Calculated properties

Bi₄GeTe₇ in P3̄m1 by r2SCAN0 -> computed bandgap energy 1.88 eV [observed: band gap 0.21 eV (electrical resistivity)]
Dy4GaSbS9 in Aea2 by revPBE -> average volume per atom 22.9 Å³/atom [observed: volume 21.73 Å³/atom (293 K, diffraction)]
thortveitite-type manganese pyrophosphate, r2SCAN-optimized structure by HSE06 (remark: on the structure from r²SCAN) -> ε_inf 2.91
K4Si23 in Pm-3n by vdW-DF2 -> compressional wave velocity v_p 7.06 km/s, transverse acoustic velocity 4.39 km/s, Debye temperature θ_D 517 K [observed: Debye temperature 577 K (type-I clathrate)]
red bronze KMo₃O₉ by PBE0 -> ΔH_f -1.97 eV/atom
X2-yttrium orthosilicate by r2SCAN -> average volume per atom 13.4 Å³/atom [observed: volume 13.32 Å³/atom (diffraction)]
cubic barium fluoride in Fm3̄m by PBE (remark: of the electrons alone, at long wavelengths) -> n 1.53, n_max − n_min 0.000 [observed: refractive index 1.46 (infrared optical material)]
Ce₃Pd₃Bi₄ intermetallic in I4̄3d by LAK -> ΔH_f -0.66 eV/atom
B2 IrAl by r2SCAN -> lattice constant a 2.991 Å [observed: a = 2.983 Å (CsCl type)]
niobium aluminum carbide (Nb₄AlC₃) in P6₃/mmc by HSEsol -> ΔH_f -0.74 eV/atom
B2 NiGa by optB86b-vdW -> lattice constant a 2.898 Å [observed: a = 2.87 Å (B2)]
KAg₂PS₄ in I4̄2m by BEEF-vdW -> computed bandgap energy 1.21 eV [observed: band gap 2.92 eV (powder, optical absorption edge)]
strontium tetraborate in Pmn2₁ by AM05 -> average volume per atom 8.4 Å³/atom [observed: volume 8.37 Å³/atom (diffraction)]
europium cadmium phosphide (EuCd₂P₂) in P3̄m1 by rev-vdW-DF2 -> total magnetic moment per atom 1.40 μ_B/atom [observed: saturation moment per atom 1.38 μB (trigonal CaAl2Si2-type, 1.8 K, magnetometry)]
spinel tricobalt tetrasulfide by HSEsol -> computed bandgap energy 1.55 eV
cobalt titanate in R3̄ by B3LYP (remark: without LO-TO splitting) -> highest optical phonon frequency at Γ 698 cm⁻¹ [observed: highest zone-centre phonon 695 cm⁻¹ (powder, Raman spectroscopy)]
uranium trialuminide in Pm3̄m by revPBE -> lattice constant a 4.295 Å [observed: a = 4.278 Å (L12, X-ray diffraction)]
(NH₄)₆Sb₄(SO₄)₃F₁₂ in P3 by r2SCAN+D3 -> average volume per atom 10.0 Å³/atom
cotunnite-type strontium hydride in Pnma by PBEsol -> average volume per atom 14.3 Å³/atom [observed: volume 14.93 Å³/atom (293 K, diffraction)]
α-potassium nitrate by BLYP -> average volume per atom 17.6 Å³/atom [observed: volume 15.96 Å³/atom (298 K, diffraction)]
sulvanite Cu₃VS₄ in P4̄3m by HSE06 (remark: the highest of several) -> LO phonon frequency at Γ 476 cm⁻¹
rock-salt EuS in Fm-3m by r2SCAN+D3 -> spin contribution to the Eu magnetic moment 6.78 μ_B
alpha-KHF2 in I4/mcm by LAK -> ΔH_f -2.48 eV/atom [observed: formation enthalpy -219.98 kcal/mol (298 K)]
ytterbium iron oxide (YbFe₂O₄) in R3̄m by B3LYP -> lattice constant a 3.479 Å, c 25.070 Å [observed: a = 3.452 Å ((1,1)-type)]